Task: estimate the r2SCAN meta-GGA result for CsKRuI6 (space group F-43m, no. 216) (1 + 1 superlattice) (remark: doubtful: it includes the strain energy of another functional's geometry).
Answer: formation energy -0.99 eV/atom

Task: estimate the DFT (PBEsol) result for Ta2Pd5Ir5 (space group P2/m) (1 + 1 superlattice).
Answer: formation energy -0.27 eV/atom

Experiment gives MnNi3 (Pm-3m) a volume of 11.60 Å³/atom (diffraction).
Task: estimate the r2SCAN+rVV10 result for L12 MnNi3 (space group Pm-3m).
Answer: volume 11.1 Å³/atom

Q: What does DFT-LDA give for MgVIrZn (space group F-43m)?
A: The formation energy is -0.24 eV/atom.